Calculated properties

| formula | space group | case | theory | result | expt. |
|---|---|---|---|---|---|
| orthorhombic Rh$_{3}$Ni | Pmmm | neutral Rh antisite on the Ni site, simulation box of 32 atoms | GGA-PBEsol | average DOS within approximately ±0.4 eV of the Fermi level 1.517 states/eV per atom | - |
| trigonal NbV$_{5}$ | P-3m1 | - | GGA-PBEsol | B$_{0}$ 192 GPa | - |
| Sn3PtTe8 | P-3m1 | - | GGA-PBEsol | formation energy -0.2 eV per atom | - |
| triclinic NbSeSI$_{2}$ | P-1 | 2D form, 1-layer-thick film | rVV10 | formation energy -0.7 eV per atom | - |
| tetragonal ferric vanadate | I-4m2 | - | r²SCAN | largest local magnetic moment (spin contribution) 3.793 μ_B | FeVO4 (P-1): ordered moment = 4.51 μB (for Fe, the largest of three sites, along the ellipse's major axis, at 2 K, by neutron diffraction) |
| Sn2Ge3 | Cm | - | GGA-PBEsol | unit-cell edge length a 7.355 Å; lattice parameter b 21.39 Å; lattice constant c 4.247 Å | - |
| orthorhombic BaCaMgTe$_{3}$ | Cmcm | neutral Ca antisite on the Mg site, relative to the pure elements, supercell of 36 atoms | r²SCAN | defect formation enthalpy ΔH$_{f}$ -0.7 eV | - |
| monoclinic Cu$_{2}$HfS$_{3}$ | P2$_{1}$/m | (010) facet, 5.5 Å thick | HSE06 | computed E$_{gap}$ 1.1 eV | - |